CoPd3Si4 in Pm, monoclinic, +1.2% biaxial strain in the (001) plane by PBE -> density of states at the Fermi level 0.266 states/eV per atom
ZrSiC2 in R3m by PET-OMAD-S (machine-learned potential) -> volume per atom 13.2 Å³/atom
Al2Se3 in P-3m1, trigonal by LDA -> volume per atom 21.1 Å³/atom; vs observed: Al2Se3 (Cc): volume 24.63 Å³/atom (diffraction)
Ag2InSn in Cmmm, orthorhombic by r2SCAN+rVV10 -> calculated energy gap 0.00 eV
ZrTa2Nb3N6 in Cm by PET-MAD-S 1.6 (machine-learned potential) -> volume per atom 10.9 Å³/atom
HfTa2Nb2N5 in I4mm, tetragonal, +1.5% biaxial strain in the (001) plane by PBEsol -> mean biaxial stress (tension positive) 11.08 GPa
HfZrN2 in P4/mmm by PBEsol (remark: doubtful) -> ⟨vF⟩ 10.53 10⁵ m/s
HfMoCN in P-6, at 4 GPa by LAK -> N(E) within ~0.4 eV of EF 0.277 states/eV per atom